Computed values

SrLaZnRuO6 (P21), temperature: 300
functional: Boltzmann equation in the hybrid HSE06
remark: without scattering by spins
mean lattice thermal conductivity at 300 K by the Boltzmann equation in HSE06: 3.03 W/(m K)
lattice thermal conductivity in its worst direction at 300 K by the Boltzmann equation in HSE06: 2.76 W/(m K)
ratio of the best direction's lattice thermal conductivity to the worst's at 300 K by the Boltzmann equation in HSE06: 1.15

GaSiO3 (No. 4), temperature: 300
functional: Boltzmann equation in the hybrid HSE06
mean lattice thermal conductivity at 300 K by the Boltzmann equation in HSE06: 3.58 W/(m K)
lattice thermal conductivity in its worst direction at 300 K by the Boltzmann equation in HSE06: 2.90 W/(m K)
ratio of the best direction's lattice thermal conductivity to the worst's at 300 K by the Boltzmann equation in HSE06: 1.47
mean width of the phonons, as a share of their frequency, in HSE06 at 300 K: 2.3 %
share of the lattice thermal conductivity that is tunnelling between modes at 300 K by the Boltzmann equation in HSE06: 10.32 %

BaW4O12 (No. 229), temperature: 300
functional: Boltzmann equation in the hybrid HSE06
remark: without scattering by electrons; metallic, and in good metals electrons carry most of the heat; the lattice part leaves out scattering by electrons, so may be too high
mean lattice thermal conductivity at 300 K by the Boltzmann equation in HSE06: 16.82 W/(m K)
lattice thermal conductivity in its worst direction at 300 K by the Boltzmann equation in HSE06: 16.82 W/(m K)
ratio of the best direction's lattice thermal conductivity to the worst's at 300 K by the Boltzmann equation in HSE06: 1.00

MnVO4 (No. 74), temperature: 300
functional: Boltzmann equation in the hybrid HSE06
remark: without scattering by spins
mean lattice thermal conductivity at 300 K by the Boltzmann equation in HSE06: 8.15 W/(m K)
lattice thermal conductivity in its worst direction at 300 K by the Boltzmann equation in HSE06: 2.63 W/(m K)
ratio of the best direction's lattice thermal conductivity to the worst's at 300 K by the Boltzmann equation in HSE06: 5.13

La2SnSe (No. 141), temperature: 300, grain: 1
functional: Boltzmann equation in the hybrid HSE06
remark: without scattering by electrons; metallic, and in good metals electrons carry most of the heat; the lattice part leaves out scattering by electrons, so may be too high
mean lattice thermal conductivity at 300 K by the Boltzmann equation in HSE06: 9.88 W/(m K)
lattice thermal conductivity in its worst direction at 300 K by the Boltzmann equation in HSE06: 8.19 W/(m K)
ratio of the best direction's lattice thermal conductivity to the worst's at 300 K by the Boltzmann equation in HSE06: 1.31
mean lattice thermal conductivity in grains of 1 nm at 300 K by the Boltzmann equation in HSE06: 0.567 W/(m K)

stannite-type Cu2HgGeTe4, temperature: 300
functional: Boltzmann equation in the hybrid HSE06
remark: k-mesh untested
mean lattice thermal conductivity at 300 K by the Boltzmann equation in HSE06: 2.67 W/(m K)
lattice thermal conductivity in its worst direction at 300 K by the Boltzmann equation in HSE06: 2.29 W/(m K)
ratio of the best direction's lattice thermal conductivity to the worst's at 300 K by the Boltzmann equation in HSE06: 1.25

Cu3PSe2S2 (No. 5), temperature: 300
functional: Boltzmann equation in the hybrid HSE06
mean lattice thermal conductivity at 300 K by the Boltzmann equation in HSE06: 2.24 W/(m K)
lattice thermal conductivity in its worst direction at 300 K by the Boltzmann equation in HSE06: 1.91 W/(m K)
ratio of the best direction's lattice thermal conductivity to the worst's at 300 K by the Boltzmann equation in HSE06: 1.36
mean width of the phonons, as a share of their frequency, at 300 K by the Boltzmann equation in HSE06: 4.82 %
share of the lattice thermal conductivity that is tunnelling between modes at 300 K by the Boltzmann equation in HSE06: 5.68 %

PbTi2O6 (No. 60), temperature: 300
functional: Boltzmann equation in the hybrid HSE06
mean lattice thermal conductivity at 300 K by the Boltzmann equation in HSE06: 3.93 W/(m K)
lattice thermal conductivity in HSE06 at 300 K in the worst direction: 3.04 W/(m K)
ratio of the lattice thermal conductivity in HSE06 at 300 K in the best direction to that in the worst: 1.5
mean width of the phonons, as a share of their frequency, in HSE06 at 300 K: 2.9 %
share of the lattice thermal conductivity that is tunnelling between modes at 300 K by the Boltzmann equation in HSE06: 19.71 %

LiInS2 (No. 33), temperature: 300
functional: Boltzmann equation in the hybrid HSE06
mean lattice thermal conductivity at 300 K by the Boltzmann equation in HSE06: 6.63 W/(m K)
lattice thermal conductivity in its worst direction at 300 K by the Boltzmann equation in HSE06: 6.06 W/(m K)
ratio of the best direction's lattice thermal conductivity to the worst's at 300 K by the Boltzmann equation in HSE06: 1.24
mean width of the phonons, as a share of their frequency, at 300 K by the Boltzmann equation in HSE06: 1.18 %
share of the lattice thermal conductivity that is tunnelling between modes at 300 K by the Boltzmann equation in HSE06: 1.62 %
experimental value: thermal conductivity = 0.076 W/(cm K), or 7.6 W/(m K)

La3AlO6 (No. 36), temperature: 300
functional: Boltzmann equation in the hybrid HSE06
mean lattice thermal conductivity at 300 K by the Boltzmann equation in HSE06: 2.67 W/(m K)
lattice thermal conductivity in its worst direction at 300 K by the Boltzmann equation in HSE06: 1.81 W/(m K)
ratio of the best direction's lattice thermal conductivity to the worst's at 300 K by the Boltzmann equation in HSE06: 2.05
mean width of the phonons, as a share of their frequency, at 300 K by the Boltzmann equation in HSE06: 2.80 %
share of the lattice thermal conductivity that is tunnelling between modes at 300 K by the Boltzmann equation in HSE06: 15.29 %

AgCuHgGeTe4 (I-4), temperature: 300
functional: Boltzmann equation in the hybrid HSE06
remark: k-mesh untested
mean lattice thermal conductivity at 300 K by the Boltzmann equation in HSE06: 1.51 W/(m K)
lattice thermal conductivity in its worst direction at 300 K by the Boltzmann equation in HSE06: 1.46 W/(m K)
ratio of the best direction's lattice thermal conductivity to the worst's at 300 K by the Boltzmann equation in HSE06: 1.05

chalcopyrite AgGaSe2 (I-42d), temperature: 300
functional: Boltzmann equation in the hybrid HSE06
mean lattice thermal conductivity at 300 K by the Boltzmann equation in HSE06: 1.22 W/(m K)
lattice thermal conductivity in its worst direction at 300 K by the Boltzmann equation in HSE06: 1.16 W/(m K)
ratio of the best direction's lattice thermal conductivity to the worst's at 300 K by the Boltzmann equation in HSE06: 1.08
mean width of the phonons, as a share of their frequency, at 300 K by the Boltzmann equation in HSE06: 3.97 %
share of the lattice thermal conductivity that is tunnelling between modes at 300 K by the Boltzmann equation in HSE06: 9.16 %
experimental value: thermal conductivity = 0.011 W/(cm K) (chalcopyrite, single crystal)

Cu3MgV4O14 (No. 1), temperature: 300
functional: Boltzmann equation in the hybrid HSE06
remark: without scattering by spins
mean lattice thermal conductivity at 300 K by the Boltzmann equation in HSE06: 2.01 W/(m K)
lattice thermal conductivity in its worst direction at 300 K by the Boltzmann equation in HSE06: 1.12 W/(m K)
ratio of the best direction's lattice thermal conductivity to the worst's at 300 K by the Boltzmann equation in HSE06: 2.25

Ge3AsP2 (No. 12), temperature: 300
functional: Boltzmann equation in the hybrid HSE06+D3
remark: relaxed again to an a axis 7% shorter than its try's
mean lattice thermal conductivity at 300 K by the Boltzmann equation in HSE06: 18.36 W/(m K)
lattice thermal conductivity in its worst direction at 300 K by the Boltzmann equation in HSE06: 4.94 W/(m K)
ratio of the best direction's lattice thermal conductivity to the worst's at 300 K by the Boltzmann equation in HSE06: 6.64
mean width of the phonons, as a share of their frequency, at 300 K by the Boltzmann equation in HSE06: 0.33 %
share of the lattice thermal conductivity that is tunnelling between modes at 300 K by the Boltzmann equation in HSE06: 0.33 %

scheelite-type CaWO4, temperature: 300
functional: Boltzmann equation in the hybrid HSE06
mean lattice thermal conductivity at 300 K by the Boltzmann equation in HSE06: 2.37 W/(m K)
lattice thermal conductivity in its worst direction at 300 K by the Boltzmann equation in HSE06: 2.30 W/(m K)
ratio of the best direction's lattice thermal conductivity to the worst's at 300 K by the Boltzmann equation in HSE06: 1.05
mean width of the phonons, as a share of their frequency, at 300 K by the Boltzmann equation in HSE06: 3.17 %
share of the lattice thermal conductivity that is tunnelling between modes at 300 K by the Boltzmann equation in HSE06: 14.65 %
experimental value: thermal conductivity = 4.6 W/(m K) (single crystal)

InAsO3 (No. 160), temperature: 300
functional: Boltzmann equation in the hybrid HSE06
mean lattice thermal conductivity at 300 K by the Boltzmann equation in HSE06: 6.99 W/(m K)
lattice thermal conductivity in its worst direction at 300 K by the Boltzmann equation in HSE06: 5.85 W/(m K)
ratio of the best direction's lattice thermal conductivity to the worst's at 300 K by the Boltzmann equation in HSE06: 1.29
mean width of the phonons, as a share of their frequency, at 300 K by the Boltzmann equation in HSE06: 3.23 %
share of the lattice thermal conductivity that is tunnelling between modes at 300 K by the Boltzmann equation in HSE06: 1.90 %

Ba2ZnN2 (No. 139), temperature: 300
functional: Boltzmann equation in the hybrid HSE06
mean lattice thermal conductivity at 300 K by the Boltzmann equation in HSE06: 2.41 W/(m K)
lattice thermal conductivity in its worst direction at 300 K by the Boltzmann equation in HSE06: 2.29 W/(m K)
ratio of the best direction's lattice thermal conductivity to the worst's at 300 K by the Boltzmann equation in HSE06: 1.16
mean width of the phonons, as a share of their frequency, at 300 K by the Boltzmann equation in HSE06: 5.15 %
share of the lattice thermal conductivity that is tunnelling between modes at 300 K by the Boltzmann equation in HSE06: 8.35 %

wurtzite-kesterite Ag2ZnSiS4, temperature: 300
functional: Boltzmann equation in the hybrid HSE06
mean lattice thermal conductivity at 300 K by the Boltzmann equation in HSE06: 0.82 W/(m K)
lattice thermal conductivity in its worst direction at 300 K by the Boltzmann equation in HSE06: 0.79 W/(m K)
ratio of the best direction's lattice thermal conductivity to the worst's at 300 K by the Boltzmann equation in HSE06: 1.10
mean width of the phonons, as a share of their frequency, at 300 K by the Boltzmann equation in HSE06: 4.17 %
share of the lattice thermal conductivity that is tunnelling between modes at 300 K by the Boltzmann equation in HSE06: 14.86 %

theta-Al2O3 (C2/m), temperature: 300
functional: Boltzmann equation in the hybrid HSE06
mean lattice thermal conductivity at 300 K by the Boltzmann equation in HSE06: 36.92 W/(m K)
lattice thermal conductivity in its worst direction at 300 K by the Boltzmann equation in HSE06: 27.44 W/(m K)
ratio of the best direction's lattice thermal conductivity to the worst's at 300 K by the Boltzmann equation in HSE06: 1.78
mean width of the phonons, as a share of their frequency, at 300 K by the Boltzmann equation in HSE06: 0.73 %
share of the lattice thermal conductivity that is tunnelling between modes at 300 K by the Boltzmann equation in HSE06: 1.22 %
experimental value: Al2O3 (R-3c): thermal conductivity = 30 W/(m K) (300 K)

NiAsO3 (No. 162), temperature: 300
functional: Boltzmann equation in the hybrid HSE06
remark: without scattering by spins
mean lattice thermal conductivity at 300 K by the Boltzmann equation in HSE06: 17.80 W/(m K)
lattice thermal conductivity in its worst direction at 300 K by the Boltzmann equation in HSE06: 15.27 W/(m K)
ratio of the best direction's lattice thermal conductivity to the worst's at 300 K by the Boltzmann equation in HSE06: 1.25

CoAs2O6 (No. 162), temperature: 300
functional: Boltzmann equation in the hybrid HSE06
remark: without scattering by spins
mean lattice thermal conductivity at 300 K by the Boltzmann equation in HSE06: 19.22 W/(m K)
lattice thermal conductivity in its worst direction at 300 K by the Boltzmann equation in HSE06: 10.69 W/(m K)
ratio of the best direction's lattice thermal conductivity to the worst's at 300 K by the Boltzmann equation in HSE06: 2.20

rock-salt MgS (No. 225), temperature: 300
functional: Boltzmann equation in the hybrid HSE06
mean lattice thermal conductivity at 300 K by the Boltzmann equation in HSE06: 15.74 W/(m K)
lattice thermal conductivity in its worst direction at 300 K by the Boltzmann equation in HSE06: 15.74 W/(m K)
ratio of the best direction's lattice thermal conductivity to the worst's at 300 K by the Boltzmann equation in HSE06: 1.00
mean width of the phonons, as a share of their frequency, at 300 K by the Boltzmann equation in HSE06: 1.48 %
share of the lattice thermal conductivity that is tunnelling between modes at 300 K by the Boltzmann equation in HSE06: 1.33 %

ZnAlAsS (No. 31), temperature: 300, grain: 20
functional: Boltzmann equation in the hybrid HSE06
mean lattice thermal conductivity at 300 K by the Boltzmann equation in HSE06: 17.25 W/(m K)
lattice thermal conductivity in its worst direction at 300 K by the Boltzmann equation in HSE06: 16.82 W/(m K)
ratio of the best direction's lattice thermal conductivity to the worst's at 300 K by the Boltzmann equation in HSE06: 1.06
mean width of the phonons, as a share of their frequency, at 300 K by the Boltzmann equation in HSE06: 0.99 %
share of the lattice thermal conductivity that is tunnelling between modes at 300 K by the Boltzmann equation in HSE06: 0.48 %
mean lattice thermal conductivity in HSE06 at 300 K in grains of 20 nm: 3.027 W/(m K)

BaAu2GeSe4 (No. 23), temperature: 300
functional: Boltzmann equation in the hybrid HSE06
mean lattice thermal conductivity at 300 K by the Boltzmann equation in HSE06: 0.58 W/(m K)
lattice thermal conductivity in its worst direction at 300 K by the Boltzmann equation in HSE06: 0.24 W/(m K)
ratio of the best direction's lattice thermal conductivity to the worst's at 300 K by the Boltzmann equation in HSE06: 3.76
mean width of the phonons, as a share of their frequency, at 300 K by the Boltzmann equation in HSE06: 3.74 %
share of the lattice thermal conductivity that is tunnelling between modes at 300 K by the Boltzmann equation in HSE06: 12.08 %

ZnIn2SnO6 (No. 73), temperature: 300
functional: Boltzmann equation in the hybrid HSE06
mean lattice thermal conductivity at 300 K by the Boltzmann equation in HSE06: 5.23 W/(m K)
lattice thermal conductivity in HSE06 at 300 K in the worst direction: 5.11 W/(m K)
ratio of the lattice thermal conductivity in HSE06 at 300 K in the best direction to that in the worst: 1.05
mean width of the phonons, as a share of their frequency, in HSE06 at 300 K: 3.1 %
share of the lattice thermal conductivity that is tunnelling between modes at 300 K by the Boltzmann equation in HSE06: 15.95 %

Ti2VO5 (No. 15), temperature: 300
functional: Boltzmann equation in the hybrid HSE06
remark: without scattering by spins, k-mesh untested
mean lattice thermal conductivity at 300 K by the Boltzmann equation in HSE06: 8.99 W/(m K)
lattice thermal conductivity in its worst direction at 300 K by the Boltzmann equation in HSE06: 8.17 W/(m K)
ratio of the best direction's lattice thermal conductivity to the worst's at 300 K by the Boltzmann equation in HSE06: 1.23

GaAlAsP (No. 160), temperature: 300
functional: Boltzmann equation in the hybrid HSE06
mean lattice thermal conductivity at 300 K by the Boltzmann equation in HSE06: 50.99 W/(m K)
lattice thermal conductivity in its worst direction at 300 K by the Boltzmann equation in HSE06: 46.88 W/(m K)
ratio of the best direction's lattice thermal conductivity to the worst's at 300 K by the Boltzmann equation in HSE06: 1.13
mean width of the phonons, as a share of their frequency, at 300 K by the Boltzmann equation in HSE06: 0.46 %
share of the lattice thermal conductivity that is tunnelling between modes at 300 K by the Boltzmann equation in HSE06: 0.15 %

ZnTa2O6 (P42/mnm), temperature: 300
functional: Boltzmann equation in the hybrid HSE06
mean lattice thermal conductivity at 300 K by the Boltzmann equation in HSE06: 4.37 W/(m K)
lattice thermal conductivity in its worst direction at 300 K by the Boltzmann equation in HSE06: 3.79 W/(m K)
ratio of the best direction's lattice thermal conductivity to the worst's at 300 K by the Boltzmann equation in HSE06: 1.23
mean width of the phonons, as a share of their frequency, at 300 K by the Boltzmann equation in HSE06: 4.27 %
share of the lattice thermal conductivity that is tunnelling between modes at 300 K by the Boltzmann equation in HSE06: 15.73 %

Mg3FeO4 (No. 12), temperature: 300
functional: Boltzmann equation in the hybrid HSE06
remark: without scattering by spins
mean lattice thermal conductivity at 300 K by the Boltzmann equation in HSE06: 18.18 W/(m K)
lattice thermal conductivity in its worst direction at 300 K by the Boltzmann equation in HSE06: 15.57 W/(m K)
ratio of the best direction's lattice thermal conductivity to the worst's at 300 K by the Boltzmann equation in HSE06: 1.36

Sr2MnHfO6 (No. 87), temperature: 300
functional: Boltzmann equation in the hybrid HSE06
remark: without scattering by spins
mean lattice thermal conductivity at 300 K by the Boltzmann equation in HSE06: 3.96 W/(m K)
lattice thermal conductivity in its worst direction at 300 K by the Boltzmann equation in HSE06: 3.80 W/(m K)
ratio of the best direction's lattice thermal conductivity to the worst's at 300 K by the Boltzmann equation in HSE06: 1.13

Sn(SO4)2 (C2/c), temperature: 300
functional: Boltzmann equation in the hybrid HSE06+D3
mean lattice thermal conductivity at 300 K by the Boltzmann equation in HSE06: 1.24 W/(m K)
mean width of the phonons, as a share of their frequency, at 300 K by the Boltzmann equation in HSE06: 4.61 %
share of the lattice thermal conductivity that is tunnelling between modes at 300 K by the Boltzmann equation in HSE06: 18.92 %

InNbO4 (No. 13), temperature: 300
functional: Boltzmann equation in the hybrid HSE06
mean lattice thermal conductivity at 300 K by the Boltzmann equation in HSE06: 9.18 W/(m K)
lattice thermal conductivity in its worst direction at 300 K by the Boltzmann equation in HSE06: 6.38 W/(m K)
ratio of the best direction's lattice thermal conductivity to the worst's at 300 K by the Boltzmann equation in HSE06: 1.84
mean width of the phonons, as a share of their frequency, at 300 K by the Boltzmann equation in HSE06: 1.80 %
share of the lattice thermal conductivity that is tunnelling between modes at 300 K by the Boltzmann equation in HSE06: 4.34 %